According to SevenNet-l3i5 (machine-learned potential), V5TaIr2 (P-4m2) has a Hill shear modulus of 46.88 GPa, an E_VRH of 132.0 GPa, an elastic stiffness c11 of 314.2 GPa, an elastic stiffness c12 of 234.9 GPa, an elastic stiffness c13 of 184.5 GPa and an elastic stiffness c33 of 314.2 GPa.

According to PBEsol, InGaAsP (P-4m2) (+1.5% uniaxial strain along [001]) has an atomic volume of 24.1 A^3/atom.

According to r2SCAN, Mg2ZnS2Te (Cmc21) has a ΔH_f of -1.24 eV atom⁻¹.

At the r2SCAN level, CTiV (P3m1) (1 + 1 superlattice) shows a density of states within about 0.4 eV of the Fermi energy of 0.811 states/eV per atom, an isotropically averaged Drude plasma energy of 4.146 eV, an ab-plane unscreened plasma frequency of 4.208 eV, a c-axis unscreened plasma energy of 4.020 eV, a direction-averaged ρλ of 7.424 10⁻¹⁶ Ω m² and a ρλ perpendicular to the c-axis of 7.241 10⁻¹⁶ Ω m².

According to r2SCAN, YMoSi (P4/nmm) has a density of states within about 0.2 eV of the Fermi energy of 0.560 states/eV per atom, a spin polarization near the Fermi level of -39.05 % and a largest local magnetic moment (spin contribution) of 0.181 μB.

At the r2SCAN+D3(BJ) level, CuSiO3 (Pmma) (-3% uniaxial strain along [010]) (remark: not the ground state) shows a magnetization M of 0.20 Bohr magnetons per atom.

According to PBEsol, NiTaF6 (Fm-3m) (remark: doubtful; without LO-TO splitting) has a highest phonon wavenumber at q = 0 (without LO–TO splitting) of 618 1/cm.

At the PET-MAD-S 1.6 (machine-learned potential) level, Tl2ZnF4 (I4/mmm) shows an atomic volume of 16.7 A^3/atom.

At the HSE06 level, cubic inverse perovskite Ca3GeO shows a calculated energy gap of 0.51 eV. When Ca3GeO (Imma) is measured, the band gap is 0.8 eV (powder, diffuse reflectance).

According to HSE06, Sc5AlN6 (Cmmm) has an aggregate shear-wave velocity V_S of 6.337 km/s and a Θ_D (elastic) of 939.2 K.

At the r2SCAN level, Cd4MgS4Se (R3m) (+2.4% biaxial strain in the (11-20) plane, other dimensions held) shows an average distance from each atom to its closest neighbor of 2.568 Å, a min. Cd–1NN distance of 2.583 Å and a first-shell Cd bond distance (max.) of 2.699 Å.

According to PET-OMat-S (machine-learned potential), LiHfIrGe (F-43m) has a K_0 of 153 GPa.

At the r2SCAN level, Sc3WRu4 (P4/mmm) shows an atomic volume of 15.9 A^3/atom.

According to PET-OMAD-S (machine-learned potential), Si4C3Ge (P-43m) (at 1.5 GPa) has an atomic volume of 12.5 A^3/atom.

At the r2SCAN level, WRu4Al3 (I4/mmm) (-2.25% uniaxial strain along [100]) (remark: without LO-TO splitting) shows a highest phonon wavenumber at q = 0 (without LO–TO splitting) of 375 1/cm.

According to HSE06, CsHSe (I4mm) has a calculated minimum vertical band gap of 3.536 eV.

According to r2SCAN, YInSc2Te2 (P4mm) (+0.8% biaxial strain in the (001) plane) has a density of states within about 0.2 eV of the Fermi energy of 0.902 states/eV per atom, an E_strained − E_unstrained of 0.641 meV per atom and a ⟨σ_∥⟩ (tension positive) of 0.658 GPa.

According to HSE06, TiAuGa2 (P4/mmm) has an elastic stiffness c13 of 93.03 GPa, an elastic stiffness c33 of 197.8 GPa, an elastic stiffness c44 of 51.55 GPa, an isotropic Poisson ratio (VRH) of 0.327, a longitudinal wave velocity of the polycrystalline aggregate of 4.439 km/s and an aggregate shear-wave velocity V_S of 2.252 km/s.

According to PBEsol, rock salt TiN (+1.2% shear strain between [001] and [110]) has a density of states within about 0.2 eV of the Fermi energy of 0.400 states/eV per atom, a ⟨v_F⟩ of 7.322 10⁵ m/s, an isotropically averaged Drude plasma energy of 7.920 eV, a direction-averaged ρλ of 5.931 10⁻¹⁶ Ω m², an E_strained − E_unstrained of 0.750 meV per atom and a shearing stress (τ) of 2.096 GPa. Experiment gives unstrained TiN (Fm-3m) a plasma energy of 7 eV.

At the PBEsol level, Zn8Se5Te3 (P3m1) shows a Θ_D (elastic) of 248.2 K.

At the r2SCAN+SOC level, RuPt2Al4 (R-3m) (+2% uniaxial strain along [0001], other dimensions held) shows a calculated energy gap of 0.00 eV.

According to r2SCAN, SrAg2Au2 (I4/mmm) has an out-of-plane (c-axis) ρλ product of 9.887 10⁻¹⁶ Ω m².

According to AM05, IrNiSn4 (P4/mmm) has a density of states within about 0.2 eV of the Fermi energy of 0.324 states/eV per atom.

At the MS-B86bl level, PbB2HfSe6 (R-3) shows an atomic volume of 25.9 A^3/atom.